Computed values

compound, space group, case, functional, result, observed
Li3In2, "R-3m, #166", -, GGA-PBE, unit-cell parameter a 4.756 angstrom; lattice parameter c 14.63 angstrom; mass density 4.352 g/cc; mean distance to the closest neighbouring atom 2.852 angstrom, "a = 4.74, c = 14.7 Å (single crystal, single-crystal X-ray diffraction)"
half-Heusler DyPtBi, -, -, GGA-PBEsol, unit-cell parameter a 6.664 angstrom; mass density 12.71 g/cc; mean distance to the closest neighbouring atom 2.886 angstrom; shortest Dy–neighbor distance in the first coordination shell 2.886 angstrom; longest center-to-vertex distance in the Dy coordination polyhedron 2.886 angstrom, a = 6.644 Å (single crystal)
Cd3Mn2O7, "I4/mmm, #139", -, PBE+U, unit-cell parameter a 3.765 angstrom; lattice parameter c 19.40 angstrom, -
HfTi4Se10, "P-3m1, #164", -, PBE+D3(BJ), unit-cell parameter a 3.534 angstrom; lattice parameter c 29.41 angstrom; mass density 6.054 g/cc; mean distance to the closest neighbouring atom 2.568 angstrom; shortest Hf–neighbor distance in the first coordination shell 2.633 angstrom; longest center-to-vertex distance in the Hf coordination polyhedron 2.633 angstrom, -
SnIn2S2Te2, "I-4m2, #119", -, GGA-PBE, unit-cell parameter a 6.110 angstrom; lattice parameter c 10.54 angstrom; mass density 5.635 g/cc; mean distance to the closest neighbouring atom 2.713 angstrom, -
Sn4ZnS5, I4/mmm, at 4.5 GPa, r2SCAN+rVV10, unit-cell parameter a 3.950 angstrom; lattice parameter c 27.94 angstrom; mass density 5.335 g/cc; mean distance to the closest neighbouring atom 2.511 angstrom; shortest Zn–neighbor distance in the first coordination shell 2.291 angstrom; longest center-to-vertex distance in the Zn coordination polyhedron 2.291 angstrom, -
cassiterite (stannic oxide), -, (110) in-plane biaxial strain of -0.75%, r²SCAN, unit-cell parameter a 4.755 angstrom; lattice parameter c 3.184 angstrom; mass density 6.953 g/cc; mean distance to the closest neighbouring atom 2.053 angstrom; shortest Sn–neighbor distance in the first coordination shell 2.045 angstrom; longest center-to-vertex distance in the Sn coordination polyhedron 2.065 angstrom, "unstrained SnO2 (P42/mnm): density 6.95 g/cm³ (298 K); unstrained SnO2 (tetragonal, P42/mnm): a = 4.737, c = 3.185 Å"
Nb3MoS8, "Pmm2, #25", uniaxially strained by +2% along [001], rev-vdW-DF2, unit-cell parameter a 3.270 angstrom; length of lattice vector b 12.11 angstrom; lattice parameter c 5.817 angstrom; mass density 4.549 g/cc; mean distance to the closest neighbouring atom 2.454 angstrom; shortest Nb–neighbor distance in the first coordination shell 2.460 angstrom, -
YTaAg2Cu8, "R3m, #160", (0001) in-plane biaxial strain of +2%, r²SCAN, unit-cell parameter a 5.004 angstrom; lattice parameter c 23.83 angstrom; mass density 9.582 g/cc; mean distance to the closest neighbouring atom 2.559 angstrom; shortest Y–neighbor distance in the first coordination shell 2.933 angstrom; longest center-to-vertex distance in the Y coordination polyhedron 3.081 angstrom, -
Pt7NiGe4Si4, Pm, +0.5% biaxial strain in the (001) plane, GGA-PBE, unit-cell parameter a 5.711 angstrom; length of lattice vector b 3.659 angstrom; lattice parameter c 12.13 angstrom; mass density 11.97 g/cc; mean distance to the closest neighbouring atom 2.443 angstrom; shortest Ge–neighbor distance in the first coordination shell 2.496 angstrom, -
MgV2O4, "I41/amd, #141", (001) in-plane biaxial strain of +1%, GGA-PBEsol, unit-cell parameter a 5.906 angstrom; lattice parameter c 8.326 angstrom; mass density 4.350 g/cc; mean distance to the closest neighbouring atom 1.962 angstrom; shortest V–neighbor distance in the first coordination shell 2.003 angstrom; longest center-to-vertex distance in the V coordination polyhedron 2.020 angstrom, "unstrained MgV2O4 (spinel, Fd-3m): density 4.246 g/cm³ (X-ray density)"
CdMgZn2Te4, "Pmm2, #25", uniaxially strained by +1.5% along [010], GGA-PBE, unit-cell parameter a 4.492 angstrom; length of lattice vector b 9.109 angstrom; lattice parameter c 6.364 angstrom; mass density 4.960 g/cc; mean distance to the closest neighbouring atom 2.733 angstrom; shortest Cd–neighbor distance in the first coordination shell 2.847 angstrom, -